Calculated properties

At the DFT (LDA) level, orthorhombic calcium bromide shows a ΔEf of -2.1 eV/atom. As measured, it has a formation enthalpy of -682.8 kJ/mol.
According to DFT (r2SCAN), cubic Fe3Al2Si3O12 in Ia-3d has a ΔEf of -2.6 eV/atom. Experimentally, it has a formation enthalpy of -5263.6 kJ/mol, or -2.7277 eV/atom (almandine, 298.15 K).
At the B3LYP level, cubic sodium sulfide shows an isotropic shear modulus of 19.3 GPa, a tensile modulus (isotropic) of 47.4 GPa, an isotropic Poisson's ratio of 0.228, an elastic constant C11 of 56.3 GPa, an elastic constant C12 of 15.5 GPa and an elastic constant C13 of 15.5 GPa. In the lab, it shows a C11 of 81.4 GPa (antifluorite) and a C12 of 33.4 GPa (antifluorite).
At the PBE0 level, tetragonal Mo5Si3 in I4/mcm shows a lattice parameter along the a axis of 9.597 Å and a cell parameter along the c axis of 4.872 Å. As measured, Mo5Si3 (I4/mcm) has a = 9.62, c = 4.9 Å (W5Si3 type).
According to r²SCAN+D4, calcium magnesium orthosilicate olivine has an isotropic shear modulus of 59.9 GPa, a tensile modulus (isotropic) of 153 GPa, an isotropic Poisson's ratio of 0.275, an elastic constant C11 of 158 GPa, an elastic constant C12 of 82.6 GPa and an elastic constant C13 of 62.7 GPa. In experiments on it, the shear modulus is 55.2 GPa (monticellite (olivine), single crystal, 298 K, isotropic average).
At the vdW-DF-cx level, tetragonal MnNi in P4/mmm (remark: in its own antiferromagnetic order) shows a net spin moment of 0.0 μB per atom.
At the DFT (LDA) level, chalcopyrite zinc tin arsenide in I-42d shows a compressional wave velocity vp of 4.43 km s⁻¹, a speed of sound (shear) of 2.46 km s⁻¹ and a θD of 279 K. As measured, it has a transverse speed of sound of 2.49 km/s and a Debye temperature of 270 K (from elastic constants).
At the HSE06+D3 level, β-MnS in F-43m (remark: in its own antiferromagnetic order) shows a net spin moment of 0.0 μB per atom.
At the r²SCAN, corrected for spin-orbit coupling level, hexagonal Y5Pb3 in P6_3/mcm shows a ΔEf of -0.8 eV/atom. Measurements on Y5Pb3 (P63/mcm) find a formation enthalpy of -519 kJ/mol (give or take 0.037, by direct synthesis calorimetry).
According to optB86b-vdW, monoclinic RbInS2 in C2/c has a V/N of 30 Å3/atom. In experiments on it, the volume is 29.33 Å³/atom (diffraction).
According to optB88-vdW, B2 ScAl has a lattice parameter along the a axis of 3.369 Å. In the lab, ScAl (Pm-3m) shows a = 3.45 Å (CsCl type, 298 K).
At the DFT (r2SCAN) level, cubic sodium chlorate in P2_13 shows a bulk modulus B of 30 GPa. In the lab, NaClO3 (P213) shows a bulk modulus of 26 GPa (single crystal, 298 K, from single-crystal elastic constants).